First-principles data

Formula  Space group  System  experiment  Method  Remark  Result
Li₂SiO₃  Cmc2₁, #36  -  -  r2SCAN+rVV10  -  theoretical band gap Eg 6.05 eV
TiTaNbN3  C2  -  -  r2SCAN  -  volume 10.3 Å^3/atom
Fe  I4/mmm, #139  under biaxial strain of +2% in the (001) plane, other dimensions fixed  -  MACE-MPA-0 (machine-learned potential)  doubtful  strain energy per atom 2.035 meV/atom; direction-averaged in-plane stress σip (positive for tension) 1.123 GPa
Si₃CSn₂  P3m1, #156  at 4 gigapascals  -  PBE  -  volume 20.7 Å^3/atom
In₂GaAs₃  I-4m2, #119  under biaxial strain of +2.4% in the (001) plane, other dimensions fixed  -  PBE+D4  without LO-TO splitting  maximum zone-center phonon frequency (no LO-TO splitting) 231 cm-1
ordered Cd₀.₄Zn₀.₆S₀.₈Se₀.₂  R3m, #160  -  -  PBE  -  hole effective mass (harmonic mean over directions) 0.359 m_e
SnCdSSe  P-6m2, #187  at 4 gigapascals  -  LDA  -  volume 23.1 Å^3/atom
PbSnHf2O6  P4/mmm  -  -  HSE03  -  theoretical band gap Eg 2.82 eV
Zr₄Al₂CN  P-3m1, #164  -3% axial strain in the [11-20] direction  -  PBEsol  -  average transverse strain 0.710 %
Fe3AlH  Pm-3m  no spin  -  PW91  -  density of states within about 0.4 eV of the Fermi energy 1.706 states/eV per atom
KLaHfTiO₆  F-43m, #216  -  -  r2SCAN  -  theoretical Eg^dir 2.897 eV
Ag₃CuI₄  P-43m, #215  ε_biax = +0.8% in the (110) plane  -  PBE  -  volume 34.3 Å^3/atom
Mg₂Sb₃AsO₁₂  Cmm2, #35  -  -  PBEsol  doubtful  average high-frequency dielectric constant 4.404; long-wavelength index of refraction (isotropic average) 2.099
Zn₂SiO₄-II  -  +1.2% axial strain in the [001] direction  unstrained Zn2SiO4 (R-3): volume = 12.46 Å³/atom (diffraction)  MACE-MPA-0 (machine-learned potential)  -  volume 11.9 Å^3/atom
K₂PtCl₄  P4/mmm, #123  -  -  r2SCAN  -  lowest ω_opt(Γ) (< 0 if imaginary) 88.70 cm-1
Al2AsSb  P3m1  -3% biaxial strain in the (0001) plane  -  WC  -  theoretical Eg^dir 0.460 eV
SnSe  -  sheet  -  PBEsol  doubtful: the k-points may have missed a band edge, or a crossing of bands  ionization energy 4.17 eV
WRu₃O₈  Pmmm, #47  ε_biax = +1% in the (001) plane  -  LDA  -  volume 10.5 Å^3/atom
SrPbTi₂O₆  I-42m, #121  +2% axial strain in the [001] direction  -  SevenNet-l3i5+D3(BJ) (machine-learned potential)  -  volume 12.2 Å^3/atom
CsCl-type SiCo  Pm-3m  -  -  PBEsol  -  density of states within about 0.2 eV of the Fermi energy 0.803 states/eV per atom; average band velocity magnitude at EF 2.580 10⁵ m/s; spin polarisation in the vicinity of the Fermi level -58.01 %; highest spin moment of any atom 0.614 μ_B
alpha-cristobalite SiO₂  -  -1% axial strain in the [001] direction  -  PBE  -  average transverse strain -0.079 %
ordered Sc₀.₈₇₅In₀.₁₂₅N  C2/m, #12  ε_biax = -0.5% in the (010) plane  -  r2SCAN+D3(BJ)-ATM  doubtful  electron band mass 0.31 m_e
Hg4GeS6  Cc  +1.5% biaxial strain in the (001) plane  -  PBE  -  strain energy per atom 1.811 meV/atom; direction-averaged in-plane stress σip (positive for tension) 0.825 GPa
WGa₂B₂  Imm2, #44  ε_biax = -1.6% in the (100) plane  -  PBE  doubtful  density of states within about 0.2 eV of the Fermi energy 0.061 states/eV per atom; strain energy per atom 7.329 meV/atom
Ba₃Mg₂Bi₃  P-4m2, #115  at 6 gigapascals  -  PET-OMat-S (machine-learned potential)  -  volume 32.7 Å^3/atom
ordered Hf₀.₅Ti₀.₅Si₂  Amm2, #38  ε_biax = +3% in the (001) plane  -  PBE  -  density of states within about 0.2 eV of the Fermi energy 0.304 states/eV per atom; strain energy per atom 24.05 meV/atom; direction-averaged in-plane stress σip (positive for tension) 8.002 GPa
ZrFe₆Si₆  P6/mmm, #191  -  -  PET-OMat-S (machine-learned potential)  not the ground state  bulk modulus K 183 GPa
LaYAl₂O₆  I-42m, #121  at 1.5 gigapascals  -  PBEsol  -  relative volume change -0.716 %
M'-LuTaO₄  P2/c, #13  +1.5% axial strain in the [010] direction  -  AM05  -  hole effective mass (harmonic mean over directions) 2.401 m_e
ordered Mg₀.₅Zn₀.₅O  P3m1, #156  at 2.5 gigapascals  -  PBE+D3  -  volume 12.0 Å^3/atom
ordered Si₀.₅Ge₀.₅  P3m1, #156  -1% axial strain in the [0001] direction  -  GW (G₀W₀@PBE)  -  theoretical Eg^dir 1.308 eV
Mn  Fm-3m, #225  -  Mn (cubic, I-43m): bulk modulus = 125 GPa (293 K, adiabatic)  r2SCAN  -  bulk modulus K 309 GPa